Formula & Symmetry & Case & Method & Remark & Calculated band gap [eV] & expt. \\
\hline
copper monoxide (CuO) & - & atomically thin sheet, uniaxial strain of -1.2% in the sheet plane, transverse to the shortest primitive vector & LDA & - & 0.0 & - \\
Ge2In2O5 & P-3m1 & - & r²SCAN & - & 0.5 & - \\
LuYCo4 & F-43m & spin polarization neglected & WC & - & 0.0 & - \\
ordered W0.5Mo0.5N & P-3m1 & - & LAK & - & 0.0 & - \\
ordered RuGe0.75Si0.25 & R3 & under biaxial strain of -1.5% in the (0001) plane & PBE0@PBE & doubtful: the step to a band edge, which was taken from another method's bands, may not hold here & 0.7 & - \\
lithium indium disulfide (LiInS2) & P3m1 & - & HSE03 & - & 1.5 & LiInS2 (orthorhombic wurtzite-type (beta-NaFeO2 type), Pna21): band gap = 3.57 eV (single crystal, 300 K, optical absorption edge) \\
PtNi5 & Cmmm & no spin & PBEsol & - & 0.0 & - \\
SnSSe & P21/m & +1.6% biaxial strain in the (100) plane, other dimensions held & B3PW91 & - & 1.8 & SnSSe (alloy, P-3m1): band gap = 1.59 eV (nanostructure, diffuse reflectance) \\